SevenNet-0 (machine-learned potential) gives trigonal Zr4TiNbN6 (P3m1, no. 156) a shear modulus (Hill average) of 91.29 GPa, a Young's modulus (Hill average) of 245.4 GPa, an elastic constant C11 of 379.8 GPa, an elastic constant C12 of 196.0 GPa, an elastic constant C13 of 219.1 GPa and an elastic constant C33 of 336.3 GPa.

r²SCAN+D3(BJ) predicts that monoclinic bismuth sulfide bromide (P2_1/m, no. 11) ((100) plane strained biaxially by -0.8%) has a lowest optical phonon at the zone centre (negative if imaginary) of 39.59 cm⁻¹.

r²SCAN-L predicts that cubic TiMo3 (Fm-3m, no. 225) has a density of states within about 0.2 eV of the Fermi level of 0.829 states/eV per atom and a mean Fermi velocity of 5.385 10⁵ m/s.

RS-DDH predicts that tetragonal BeNaAgSiSe4 (I-4, no. 82) has a calculated smallest direct gap of 2.846 eV.

rSCAN predicts that cubic NbMn4In (F-43m, no. 216) has a density of states within about 0.2 eV of the Fermi level of 0.669 states/eV per atom, a spin polarisation near the Fermi level of 0.56 % and a largest spin moment on one atom of 3.778 μB.

HSE predicts that fluorite-type PtSn2 has a volume of 22.5 Å³/atom. In the lab, it shows a volume of 22.25 Å³/atom (diffraction).

LDA gives WC-type MoN (P-6m2) (+2.4% shear strain between [11-20] and [0001]) a lowest optical phonon at the zone centre (negative if imaginary) of 490.9 cm⁻¹.

r²SCAN+D3(BJ) gives LaSc2F3At6 (Cm) (on the lattice of LaY2F3At6) a calculated smallest direct gap of 1.847 eV.

LDA predicts that hexagonal LuHBrI (P6_3mc, no. 186) (remark: without LO-TO splitting) has a highest zone-center phonon frequency of 1109 cm-1.

GGA-PBEsol predicts that monoclinic HfSi4C5 (Cm, no. 8) (at the lattice parameters of GeSi4C5) (remark: doubtful: a control may not isolate what it is meant to, or may not be quite as described) has a lowest optical phonon at the zone centre (negative if imaginary) of -340.7 cm⁻¹.

r²SCAN predicts that cubic SrLaAuGa (F-43m, no. 216) (remark: without LO-TO splitting) has a highest zone-center phonon frequency of 131 cm-1.

r²SCAN predicts that monoclinic Cu2Au2Ag (C2/c, no. 15) (remark: without LO-TO splitting) has a highest zone-center phonon frequency of 203 cm-1.